First-principles data

1. Ga₅N₈Sc₃ [#156], keeping the Ga₅Al₃N₈ lattice: evGW0@PBEsol calculated energy band gap 4.3 eV
2. SiF4 [I-43m]: RS-DDH calculated energy band gap 14.6 eV
3. GaLi₂Te₄Tl [#82], +2% [001] uniaxial strain: r2SCAN0 calculated energy band gap 2.4 eV
4. zinc-blende BP, -2.4% [001] uniaxial strain, lateral dimensions fixed: SCAN0 calculated energy band gap 2.4 eV [experiment: unstrained BP (zincblende, F-43m): band gap 2.1 eV (300 K)]
5. FH₂K₃ [#164]: HSE calculated energy band gap 4.7 eV
6. AlInS₃ [#12]: HSE06+D3(BJ) calculated energy band gap 2.5 eV
7. BaSnZr2O6 [Imm2]: rSCAN calculated energy band gap 2.9 eV
8. CdLi₂SeSiTe₃ [#8]: r2SCAN0+SOC calculated energy band gap 2.8 eV
9. O₂S₃Sb₂Sr₂ [#12]: evGW0@r2SCAN calculated energy band gap 2.0 eV [experiment: O2S3Sb2Sr2 (P21/c): band gap 2.44 eV (powder, diffuse reflectance)]
10. β-BeO: DD-PBE0 calculated energy band gap 10.7 eV [experiment: BeO (P63mc): band gap 10.6 eV]
11. Hf4Au4InGa3 [P-43m]: r2SCAN+D3(BJ) calculated energy band gap 0.7 eV
12. CuGeNS [#186]: HSE03 calculated energy band gap 0.0 eV
13. Ge₂LaMnNi [#22]: HISS calculated energy band gap 0.0 eV
14. AlAsS₄ [#82]: HSE calculated energy band gap 2.8 eV
15. Ba₃Lu₄O₉ [#146], +1.5% [11̄00]/[0001] shear strain: vdW-DF2 calculated energy band gap 3.5 eV [experiment: unstrained Ba3Lu4O9 (R3): band gap 5.64 eV (powder, diffuse reflectance)]
16. S₂Se₃Te₂Zn₇ [#160]: HSE calculated energy band gap 1.3 eV